PET-OMat-S (machine-learned potential) run on NiRu5 (P4/mmm, No. 123) finished: ΔHf = 0.1 eV per atom
HSE06 hybrid DFT run on GeO2 (Ima2, No. 46) finished: volume = 20 A^3/atom; vs expt.: GeO2 (P42/mnm): volume 9.26 Å³/atom (diffraction)
PET-OMat-S (machine-learned potential) run on Cu2MnS3SiTe (Cm, No. 8) (remark: not the ground state; without LO-TO splitting) finished: maximum zone-center phonon frequency (no LO-TO splitting) = 456 cm⁻¹
PBEsol+U run on AuS2Sc (R3m, No. 160) finished: directional harmonic mean hole mass ⟨1/mh*⟩⁻¹ = 0.378 m₀
HSE06 hybrid DFT run on CGe4 (C2/m, No. 12) finished: calculated band-gap energy = 0.0 eV
DFT (PBEsol) run on Br2F4Rb2Se (I4/mmm, No. 139) (remark: without LO-TO splitting) finished: maximum zone-center phonon frequency (no LO-TO splitting) = 483 cm⁻¹
HSE06 hybrid DFT run on AlAsGaSb (Pmc21, No. 26), +1% biaxial strain parallel to (100) finished: cell parameter a = 4.156 Å, b = 7.295 Å, cell length c = 6.940 Å, crystal density = 4.630 g/cm^3, mean nearest-neighbour distance = 2.528 Å, d_min(Sb–first shell) = 2.643 Å
DFT (PBEsol) run on Pt6SnZr (Fm-3m, No. 225) finished: volume = 16 A^3/atom
r2SCAN meta-GGA run on BaNbO9Sn2Sr2 (P3m1, No. 156) (remark: without LO-TO splitting) finished: maximum zone-center phonon frequency (no LO-TO splitting) = 673 cm⁻¹
DFT (PBEsol) run on RbRhS2 (R3m, No. 160) finished: lowest zone-centre optic mode frequency (negative when imaginary) = 83.23 cm⁻¹
DFT (PBEsol) run on Al2NiRh (P4/mmm, No. 123) finished: density of electronic states g(E) within roughly 0.2 eV on either side of the Fermi level = 0.423 states/eV per atom, mean Fermi velocity ⟨vF⟩ = 4.766 10⁵ m/s, Voigt–Reuss–Hill shear modulus = 85.49 GPa, VRH-averaged elastic modulus E = 223.2 GPa, stiffness matrix element C11 = 264.6 GPa, stiffness matrix element C12 = 147.9 GPa
DFT (PBEsol) run on strontiofluorite (F2Sr) finished: highest Γ-point phonon frequency of the simulation cell = 350.8 cm⁻¹
r2SCAN meta-GGA run on CaP2Ru2 (Fmmm, No. 69) finished: density of electronic states g(E) within roughly 0.4 eV on either side of the Fermi level = 0.289 states/eV per atom
SevenNet-l3i5 (machine-learned potential) run on N6Nb5V (R32, No. 155) finished: lowest zone-centre optic mode frequency (negative when imaginary) = 134.7 cm⁻¹
DFT (PBEsol) run on Ba2MgP2 (Cmc21, No. 36) finished: volume = 29 A^3/atom
HSE12s run on Si2Zr (P6222, No. 180) finished: calculated band-gap energy = 0.0 eV; vs expt.: Si2Zr (Cmcm): band gap 0 eV (metallic, no gap)